{"formula": "PdPbF6 (11-20)", "sg": "R-3m, #166", "case": "3.7 Å thick", "xc": "HSE", "ionization potential [eV]": 9.38}
{"formula": "HfIr2In (100)", "sg": "I4/mmm, #139", "case": "4.3 Å thick", "xc": "optB88-vdW", "E_vac − EF [eV]": 4.55}
{"formula": "Hf2Ni2Sn", "sg": "P42/mnm", "xc": "r²SCAN", "lattice parameter a [Å]": 7.016, "unit-cell edge length c [Å]": 6.748, "density [g/cm^3]": 11.86, "average nearest-neighbor distance [Å]": 2.610, "minimum interatomic distance [Å]": 2.512, "measured": "a = 7.031, c = 6.761 Å (X-ray diffraction)"}
{"formula": "Na2H4NiSe2O10", "sg": "P-1, #2", "case": "Nb_Se defect, 1/4 substitution", "xc": "HSE", "theoretical widest band gap in the vicinity of the Fermi level [eV]": 2.602, "theoretical E_LUMO − E_HOMO [eV]": 2.602, "net μ_spin per cell [μB]": 3, "largest on-site spin moment [μB]": 1.760}
{"formula": "TaAuAg (110)", "sg": "P4/nmm, #129", "case": "6.0 Å thick", "xc": "GGA-PBEsol", "surface formation energy [J m-2]": 1.86}
{"formula": "Si5C", "sg": "P2/m, #10", "xc": "HSE", "density of states within about 0.4 eV of the Fermi energy [states/eV per atom]": 0.051}
{"formula": "WTe2 (tungsten ditelluride)", "sg": "P-6m2, #187", "case": "atomically thin sheet, 3 ML", "xc": "TASK", "theoretical lowest direct bandgap [eV]": 1.177}
{"formula": "Al27CuNi17", "sg": "R3m, #160", "xc": "mBEEF", "density of states within about 0.4 eV of the Fermi energy [states/eV per atom]": 0.259}